Formula	Space group	Case	Method	Result	experiment
L12 Pt3Sc	-	+4.5% uniaxial strain along [001]	DFT (PBE)	D(E) averaged from about 0.2 eV below to about 0.2 eV above EF 0.687 states/eV per atom; mean Fermi velocity ⟨vF⟩ 3.823 10⁵ m/s	-
Tc	Fm-3m	-	DFT (PBE)	D(E) averaged from about 0.2 eV below to about 0.2 eV above EF 1.119 states/eV per atom; mean Fermi velocity ⟨vF⟩ 6.733 10⁵ m/s; arithmetic mean of the Voigt and Reuss shear moduli 135.4 GPa; Hill-averaged Young's modulus 353.4 GPa; elastic stiffness coefficient c11 434.1 GPa; elastic stiffness coefficient c12 236.9 GPa	Tc (hcp, P63/mmc): shear modulus = 123 GPa (polycrystal, 298 K), Young's modulus = 322 GPa (polycrystal, 298 K)
face-centered cubic Li	-	-	DFT (PBEsol)	D(E) averaged from about 0.2 eV below to about 0.2 eV above EF 0.499 states/eV per atom; mean Fermi velocity ⟨vF⟩ 7.917 10⁵ m/s; arithmetic mean of the Voigt and Reuss shear moduli 5.67 GPa; Hill-averaged Young's modulus 14.97 GPa; elastic stiffness coefficient c11 16.19 GPa; elastic stiffness coefficient c12 12.61 GPa	Li (bcc, Im-3m): Young's modulus = 11.7 GPa; Li (β (bcc, A2), Im-3m): shear modulus = 4.2 GPa
tetragonal Ti2MoN3	I4/mmm, tetragonal	-	DFT (r2SCAN)	D(E) averaged from about 0.2 eV below to about 0.2 eV above EF 0.487 states/eV per atom; arithmetic mean of the Voigt and Reuss shear moduli 141.2 GPa; Hill-averaged Young's modulus 368.3 GPa; elastic stiffness coefficient c11 514.2 GPa; elastic stiffness coefficient c12 289.7 GPa; elastic stiffness coefficient c13 143.6 GPa	-
body-centered cubic Na	-	at 2 GPa	DFT (PBEsol)	D(E) averaged from about 0.2 eV below to about 0.2 eV above EF 0.415 states/eV per atom; mean Fermi velocity ⟨vF⟩ 11.10 10⁵ m/s; arithmetic mean of the Voigt and Reuss shear moduli 4.01 GPa; Hill-averaged Young's modulus 11.02 GPa; elastic stiffness coefficient c11 16.12 GPa; elastic stiffness coefficient c12 13.87 GPa	Na (bcc, Im-3m) at ambient pressure: shear modulus = 2.53 GPa (298 K), Young's modulus = 6.8 GPa (298 K), C11 = 7.59 GPa, C12 = 6.1 GPa (single crystal, 298 K)
orthorhombic MoAl	Cmmm, orthorhombic	-	DFT (LDA)	D(E) averaged from about 0.2 eV below to about 0.2 eV above EF 0.550 states/eV per atom; mean Fermi velocity ⟨vF⟩ 6.397 10⁵ m/s	-
cubic Ti3Sb	-	-	PBEsol+SOC	D(E) averaged from about 0.2 eV below to about 0.2 eV above EF 1.632 states/eV per atom	-
rock-salt InTe	-	-	DFT (r2SCAN)	D(E) averaged from about 0.2 eV below to about 0.2 eV above EF 0.469 states/eV per atom; mean Fermi velocity ⟨vF⟩ 9.650 10⁵ m/s	-
B19 IrW	-	-	DFT (LDA)	D(E) averaged from about 0.2 eV below to about 0.2 eV above EF 0.599 states/eV per atom; mean Fermi velocity ⟨vF⟩ 6.020 10⁵ m/s	-
rock-salt HfN	Fm-3m, cubic	+2.4% biaxial strain in the (110) plane, other dimensions held	DFT (PBE)	D(E) averaged from about 0.2 eV below to about 0.2 eV above EF 0.326 states/eV per atom; mean Fermi velocity ⟨vF⟩ 10.16 10⁵ m/s; direction-averaged ωp 8.757 eV; direction-averaged ρλ 6.897 10⁻¹⁶ Ω m²; strain energy Es 24.82 meV atom⁻¹; mean in-plane stress (negative in compression) 13.52 GPa	HfN (Fm-3m): plasma energy = 8.09 eV (film, 295 K, Drude-Lorentz fit to published optical spectra)
tetragonal LaC2	I4/mmm	-1.2% biaxial strain in the (001) plane	DFT (PBEsol)	D(E) averaged from about 0.2 eV below to about 0.2 eV above EF 0.330 states/eV per atom; mean Fermi velocity ⟨vF⟩ 7.465 10⁵ m/s; direction-averaged ωp 5.867 eV; intraband plasma energy for polarisation parallel to the basal plane 5.510 eV; intraband plasma frequency ωp (E ∥ c) 6.524 eV; direction-averaged ρλ 12.00 10⁻¹⁶ Ω m²	-
cubic NbC	-	+1.6% biaxial strain in the (001) plane, other dimensions held	DFT (r2SCAN)	D(E) averaged from about 0.2 eV below to about 0.2 eV above EF 0.369 states/eV per atom; mean Fermi velocity ⟨vF⟩ 8.179 10⁵ m/s; direction-averaged ωp 7.475 eV; intraband plasma energy for polarisation parallel to the basal plane 7.464 eV; intraband plasma frequency ωp (E ∥ c) 7.498 eV; direction-averaged ρλ 7.306 10⁻¹⁶ Ω m²	-